Q: What does r2SCAN give for Li2Ni3F12 (P2, No. 3)?
A: The ρ_calc is 3.88 g/cm³, the energy above the convex hull of competing phases is 39 meV/atom and the crystal binding energy relative to isolated atoms is 3.80 eV atom⁻¹.

Task: estimate the G0W0 from HSE06 result for AgMnF3 (R-3c, No. 167) (start: HSE06).
Answer: bandgap from single-shot GW on top of HSE06 4.78 eV, minimum spin-conserving direct band gap (HSE06+G0W0) 4.86 eV, CBM spin splitting ΔE_CBM (G₀W₀/HSE06) 0.00 eV and VBM exchange splitting ΔE_ex (G₀W₀/HSE06) 0.00 eV

Task: estimate the r2SCAN result for LiHfRhSn (F-43m).
Answer: formation energy -0.8 eV atom⁻¹

Q: What does r2SCAN give for ScBC (Pmmm, No. 47)?
A: The volume per atom is 9 A^3/atom.

Task: estimate the PET-OMat, by classical dynamics at 300 K result for Np3Rh3Ga8 (Imm2, No. 44) (temperature: 1200).
Answer: linear thermal expansivity at 300 K by molecular dynamics using a universal machine-learned force field 17.8 ppm/K

Task: estimate the r2SCAN result for CsFe2(PO4)2 (I-42m, No. 121).
Answer: volume per atom 20 A^3/atom

Task: estimate the r2SCAN result for NbNiPd (Imm2).
Answer: formation energy -0.3 eV atom⁻¹

Q: What does HSE06 give for Cs2InBSe6 (P1, No. 1)?
A: The calculated electronic band gap is 2.6 eV.

Task: estimate the r2SCAN+U result for Rb3CoO3Br (P6_3/m, No. 176) (remark: the magnetic order is undecided).
Answer: largest atomic magnetic moment 1.01 Bohr magnetons, net magnetization 0.06 T and energy change from FM to the most stable non-FM ordering 0.0 meV per magnetic atom

Task: estimate the HSE06 result for SnReF8 (P4/mmm).
Answer: calculated smallest direct band-gap energy E_g,dir 2.81 eV and ρ_calc 5.64 g/cm³

Q: What does r2SCAN+U give for CsMnCl4 (P2_1/c, No. 14)?
A: The formation energy is -1.6 eV atom⁻¹.

Q: What does r2SCAN+U give for CoTcCl6 (P4/n, No. 85)?
A: The magnetization M is 0.0 μB/atom.

Q: What does r2SCAN+rVV10 give for KCuMnSe2 (Cccm, No. 66)?
A: The largest atomic magnetic moment is 4.01 Bohr magnetons, the net magnetization is 0.00 T and the energy change from FM to the most stable non-FM ordering is -266 meV per magnetic atom.

Q: What does r2SCAN give for Cs3CoS3 (P6_3/m, No. 176)?
A: The energy change from FM to the most stable non-FM ordering is -2 meV per magnetic atom.

Q: What does HSE06 give for CdTiI6 (R3, No. 146)?
A: The calculated smallest direct band-gap energy E_g,dir is 1.72 eV.

Q: What does r2SCAN+U with independent particles and HSE06's gap give for Ba8Mn13Pd3O40 (P2/m, No. 10) (gap: HSE06, wavelength: 589, thickness: 500)?
A: The variation of the optical absorption onset with polarisation is 0.10 eV, the α at λ = 589 nm is 0.00 per μm, the photovoltaic efficiency limit for an absorber thickness of 500 nm is 3.2 % and the ε_∞ (IPA) is 5.24.

Q: What does r2SCAN give for μ-phase Ta7Ni6?
A: The ρ_calc is 14.51 g/cm³, the crystal binding energy relative to isolated atoms is 6.70 eV atom⁻¹ and the Fermi-level density of states is 0.955 per eV per atom.

Q: What does HSE06 give for CsNa3Th2F12 (P3)?
A: The Heyd–Scuseria–Ernzerhof (HSE06) bulk modulus B is 25 GPa, the shear modulus (HSE06) is 12 GPa and the HSE06 Young's modulus is 31 GPa.

Task: estimate the r2SCAN result for Y2Pd2In (P4/mbm).
Answer: formation energy -0.9 eV atom⁻¹

Task: estimate the HSE06 result for K2CuSb (Cmcm, No. 63).
Answer: magnetization M 0.0 μB/atom

Q: What does r2SCAN+U give for PbCoF8 (Cmmm, No. 65)?
A: The formation energy is -1.9 eV atom⁻¹.

Task: estimate the PBEsol+DMFT at 600 K with a fixed double counting, paramagnetic result for K2CoO3 (Cmcm) (double counting: fixed, kelvin: 600).
Answer: m*/m_band (DMFT) 2.9, DMFT electronic specific heat coefficient per formula unit 95.8 mJ/(mol K²), maximum persistent local magnetic moment along one axis in the paramagnetic state (DMFT) 1.3 Bohr magnetons and largest single-axis instantaneous local moment from dynamical mean-field theory 1.98 Bohr magnetons

Experiment gives KErTe2 (R-3m) a volume of 34.06 Å³/atom (diffraction).
Q: What does r2SCAN+rVV10 give for KErTe2 (R-3m, No. 166)?
A: The volume per atom is 34 A^3/atom.

In experiments on PtBr2 (phase not stated), the density is 6.65 g/cm³ (298 K) and the cohesive energy is 2.96 eV per atom (heats of formation).
Task: estimate the r2SCAN+rVV10 result for PtBr2 (platinum dibromide) (Pnnm, No. 58).
Answer: ρ_calc 7.47 g/cm³, energy above the convex hull of competing phases 61 meV/atom and crystal binding energy relative to isolated atoms 3.26 eV atom⁻¹

Task: estimate the r2SCAN+U result for FeMo2O7 (P6_3/m, No. 176).
Answer: largest atomic magnetic moment 3.47 Bohr magnetons, net magnetization 0.00 T and energy change from FM to the most stable non-FM ordering -1 meV per magnetic atom

Q: What does r2SCAN+rVV10 give for Li2Th3P4 (R-3m)?
A: The volume per atom is 23 A^3/atom.

Task: estimate the r2SCAN result for Ba3SnRe2O9 (P4/mmm).
Answer: magnetization M 0.0 μB/atom

Q: What does r2SCAN give for CaCoIr (Imma, No. 74)?
A: The magnetization M is 0.0 μB/atom.

Q: What does r2SCAN give for Si2O3F2 (I-42d)?
A: The volume per atom is 25 A^3/atom.

Q: What does r2SCAN give for TiNi2Be3 (P6/mmm, No. 191)?
A: The ρ_calc is 5.17 g/cm³, the energy above the convex hull of competing phases is -21 meV/atom, the crystal binding energy relative to isolated atoms is 4.64 eV atom⁻¹ and the Fermi-level density of states is 0.50 per eV per atom.

Task: estimate the r2SCAN result for BaFe2Se2S2 (C2/m, No. 12).
Answer: formation energy -1.1 eV atom⁻¹

Q: What does r2SCAN give for Ba2Pt9Ag2Zn6 (R-3m, No. 166)?
A: The volume per atom is 18 A^3/atom.